First-principles data

Pd5Ga (Pmmn) by PET-OMAD-S (machine-learned potential) -> energy of formation -0.34 eV per atom
InSbSe (Cm) by DFT (LDA) (remark: doubtful: it includes the strain energy of another functional's geometry) -> energy of formation -0.25 eV per atom
C8H6Cl2N2 (Pca2_1) by DFT (LDA) (remark: doubtful: it includes the strain energy of another functional's geometry) -> energy of formation -0.15 eV per atom
B2 CuTi (Pm-3m) by DFT (PBEsol) -> energy of formation -0.05 eV per atom [observed: CuTi (P4/nmm): formation enthalpy = -19.2 kJ/mol (powder, high-temperature calorimetry)]
HfRhAgSn (F-43m) by BLYP -> energy of formation -0.26 eV per atom
Ga2Al2SbAs3 (P3m1) by PBEsol+D3 (remark: doubtful: it includes the strain energy of another functional's geometry) -> energy of formation -0.26 eV per atom
In2AlN2P (P3m1) by GAM -> energy of formation 0.21 eV per atom
Hf2SnSSe5 (Cm) by r2SCAN+rVV10 (remark: doubtful: it includes the strain energy of another functional's geometry) -> energy of formation -1.18 eV per atom
BaAu3Si (P4/nmm) by DFT (r2SCAN) -> energy of formation -0.61 eV per atom
ZrMoSnS6 (Cm) by PET-MAD-S 1.6 (machine-learned potential) (remark: doubtful: it includes the strain energy of another functional's geometry) -> energy of formation -0.94 eV per atom
Zr2TiCu3 (P4/mmm) by optPBE-vdW (remark: doubtful: it includes the strain energy of another functional's geometry) -> energy of formation -0.10 eV per atom
IrGe (P2_1/c) by optB88-vdW (remark: doubtful: it includes the strain energy of another functional's geometry) -> energy of formation -0.03 eV per atom [observed: IrGe (Pnma): formation enthalpy = -66.21 kJ/mol (direct synthesis calorimetry)]
Ni5GeSi (P4/mmm) by hybrid DFT (HSE06) (remark: doubtful: it includes the strain energy of another functional's geometry) -> energy of formation -0.37 eV per atom
Zr4Ni7Ge6 (Im-3m) by DFT (LDA) (remark: doubtful: it includes the strain energy of another functional's geometry) -> energy of formation -0.70 eV per atom
Mn3Pb (P4mm) by rSCAN (remark: doubtful: it includes the strain energy of another functional's geometry) -> energy of formation 0.14 eV per atom
Na2Hg2CaBi2 (R-3m) by DFT (PBEsol) -> energy of formation -0.37 eV per atom
HfSn4Se7Te3 (P3m1) by LAK (remark: doubtful: it includes the strain energy of another functional's geometry) -> energy of formation -0.42 eV per atom
Na2TlPS4 (I-42m) by optPBE-vdW -> energy of formation -0.86 eV per atom
IrNi7 (Fm-3m) by DFT (r2SCAN) (remark: doubtful: it includes the strain energy of another functional's geometry) -> energy of formation 0.01 eV per atom
Ge2Sn2S3Te (Cm) by DFT (r2SCAN) (remark: doubtful: it includes the strain energy of another functional's geometry) -> energy of formation -0.20 eV per atom
Au7Ni2In2 (Immm) by optB88-vdW (remark: doubtful: it includes the strain energy of another functional's geometry) -> energy of formation 0.05 eV per atom
ZrMnGaC (P-6m2) by TM (remark: doubtful: it includes the strain energy of another functional's geometry) -> energy of formation -0.42 eV per atom
GeSnSSe3 (Cm) by rev-vdW-DF2 -> energy of formation -0.25 eV per atom
TiNiSi3 (Cmmm) by DFT (PBEsol) -> energy of formation -0.50 eV per atom
Rh3VAs4 (Pm) by hybrid DFT (HSE06) -> energy of formation -0.72 eV per atom
V2B (I4/mcm) by DFT (PBEsol) -> energy of formation -0.59 eV per atom
Ag2P2S7 (C2/m) by MACE-MPA-0 (machine-learned potential) -> energy of formation 0.06 eV per atom
CsNbCl3 (P6_3/mmc) by MACE-MPA-0 (machine-learned potential) (remark: doubtful: it relaxed to a cell whose proportions differ from the given one's by over 8%) -> energy of formation -1.43 eV per atom
Cs2InI5 (P4/mmm) by DFT (PBEsol) -> energy of formation -1.23 eV per atom
Ag2InAsTe4 (I-4) by DFT (r2SCAN) -> energy of formation -0.12 eV per atom
Fe3Ni (Cmmm) by DFT (LDA) (remark: doubtful: it includes the strain energy of another functional's geometry) -> energy of formation 0.04 eV per atom
LaP2 (Fm-3m) by RPA@r2SCAN -> energy of formation -0.24 eV per atom